Calculated properties

[rev-vdW-DF2] ordered WSe0.5Te1.5 (space group #187), P3m1 order with 0% unlike pairs: density = 9.501 g/cm³, mean distance to the nearest neighbour = 2.691 Å, lattice constant a = 3.473 Å, lattice constant c = 27.75 Å
[PBEsol] NbS2, two-dimensional (2D) nanosheet: energy of formation = -1.11 eV per atom
[PET-MAD-S 1.6 (machine-learned potential)] HfGeSi4N8 (space group #82), -4.5% biaxial strain in the (001) plane: volume = 10.4 Å³ per atom
[PET-OMat-S (machine-learned potential)] HfSiC2 (space group P3m1) (remark: without LO-TO splitting): top optical phonon = 842 cm⁻¹
[PBE] Bi4Mg4CaBa (space group #10): hole mass (harmonic mean over directions) = 0.104 m_e
[PBEsol+U] TiHfSr2O6 (space group #87), +1% biaxial strain in the (110) plane: energy relative to the unstrained cell = 3.045 meV/atom, mean in-plane stress, positive in tension = 3.769 GPa
[RPBE] Ta2MgO6 (space group #65) (remark: doubtful: it includes the strain energy of another functional's geometry): energy relative to the P42/mnm order = 47.33 meV/atom
[PBEsol] wurtzite CdSe (space group #186), -1.6% biaxial strain in the (0001) plane: energy relative to the unstrained cell = 4.104 meV/atom, mean in-plane stress, positive in tension = -1.356 GPa
[PBEsol] ordered Al0.75In0.25 (space group #139), +2% biaxial strain in the (001) plane, other dimensions held: lowest optical phonon at the zone centre (negative if imaginary) = 118.7 cm⁻¹
[PBEsol] Mg2Li2CO (space group #160), at 4.5 GPa: volume = 10.7 Å³ per atom
[vdW-DF-cx] Zn2Au (space group #139), +2.25% uniaxial strain along [110]: lowest optical phonon at the zone centre (negative if imaginary) = 115.3 cm⁻¹
[PBEsol+U] CdZn2Mg3Se6 (space group #157): volume = 25.2 Å³ per atom
[PBEsol] TaNbO5 (space group Pmc21), -1.2% biaxial strain in the (010) plane: static permittivity = 15.3
[PBEsol] TaAsCl, two-dimensional (2D) nanosheet, +0.8% uniaxial strain along a shortest lattice vector (remark: doubtful: the cells may differ in a second way, such as a distortion that only some of them made, so their differences needn't come from the stated change): density of states within about 0.2 eV of the Fermi level = 0.444 states/eV per atom, energy relative to the unstrained cell = -2.325 meV/atom, uniaxial stress, positive in tension = -1.655 N/m
[PBE] NiBiSbTe4, sheet: energy of formation = -0.07 eV per atom
[PBE] Cu (space group #225), +1.6% uniaxial strain along [111]: volume = 11.9 Å³ per atom [experimental value: unstrained Cu (Fm-3m): volume = 11.79 Å³/atom (293 K, diffraction)]